First-principles data

GGA-PBE predicts that LiBa (Cmcm) has a ΔHf of 0.04 eV/atom.

r²SCAN+U gives Tl7Fe2F11 (Amm2) a ΔHf of -2.07 eV/atom.

optB86b-vdW predicts that SnP4F2 (Pm) has a ΔHf of -0.94 eV/atom.

r2SCAN meta-GGA gives Pd4Zn3Al (P4/mmm) a ΔHf of -0.67 eV/atom.

r²SCAN+rVV10 gives Ca2BrCl3 (P2_1/m) a ΔHf of -2.65 eV/atom.

DFT-LDA gives Heusler Co2NbAl a ΔHf of -0.44 eV/atom.

r2SCAN meta-GGA predicts that Mo2CoP2 (Pnma) has a ΔHf of -0.43 eV/atom.

r2SCAN meta-GGA gives BaSrB4C4 (I422) a ΔHf of -0.32 eV/atom.

r²SCAN+rVV10 predicts that LaBi2I4Br (P2_1/m) has a ΔHf of -1.12 eV/atom.

r2SCAN meta-GGA gives LuNi4Bi (F-43m) a ΔHf of -0.20 eV/atom.

r2SCAN meta-GGA predicts that ZnCN2 (I-42d) has a ΔHf of -0.15 eV/atom.

r2SCAN meta-GGA predicts that BiHf4Te3 (P-6m2) has a ΔHf of -0.51 eV/atom.

PBE0 gives PbZrF6 (Cmme) a ΔHf of -3.40 eV/atom.

r2SCAN meta-GGA gives Sr3Cr3N8 (P-3m1) a ΔHf of -0.66 eV/atom.

r²SCAN+U predicts that FrFeF4 (P4/mmm) has a ΔHf of -2.81 eV/atom.

r2SCAN meta-GGA predicts that Cr2SnO6 (P4_2/mnm) has a ΔHf of -2.01 eV/atom.

r2SCAN meta-GGA gives Pt7AgB (F-43m) a ΔHf of -0.11 eV/atom.

r²SCAN+rVV10 predicts that InMo3Te3 (P6_3/m) has a ΔHf of -0.28 eV/atom.

GGA-PBE gives natrite (Na2CO3) a ΔHf of -1.73 eV/atom. Experiment gives Na2CO3 (C2/m) a formation enthalpy of -1131 kJ/mol (298 K).

r2SCAN meta-GGA predicts that Rb2SeF6 (Fm-3m) has a ΔHf of -2.38 eV/atom.

r2SCAN meta-GGA gives Co3V2O9 (P-1) a ΔHf of -1.82 eV/atom.

GGA-PBE predicts that Ta3IrB4 (Pmmm) has a ΔHf of -0.69 eV/atom.

r2SCAN meta-GGA predicts that Gd2CI (P6_3/mmc) has a ΔHf of -0.90 eV/atom.

GGA-PBE predicts that anosovite-type Ta3N5 has a ΔHf of -1.04 eV/atom. When Ta3N5 (Cmcm) is measured, the formation enthalpy is -849.8 kJ/mol (powder, high-temperature oxide melt drop solution calorimetry).

r²SCAN+rVV10 gives FeCrBr6 (Fdd2) a ΔHf of -0.88 eV/atom.

GGA-PBE gives La4MgZn5 (P4/m) a ΔHf of -0.26 eV/atom.

r2SCAN meta-GGA gives CsPd2As2 (P4/mmm) (spin polarisation off) a ΔHf of -0.44 eV/atom.

r²SCAN+rVV10 predicts that NbOI3 (C2) has a ΔHf of -1.21 eV/atom.

r2SCAN meta-GGA gives K2RuSbO6 (R-3) a ΔHf of -1.59 eV/atom.

r²SCAN+D4 gives SbOBr (P4/nmm) a ΔHf of -1.08 eV/atom.

HSE06 hybrid DFT predicts that Ag2HgO2 (P4_12_12) has a ΔHf of -0.14 eV/atom.

r²SCAN+rVV10 gives ScSeI (P4/nmm) a ΔHf of -1.58 eV/atom.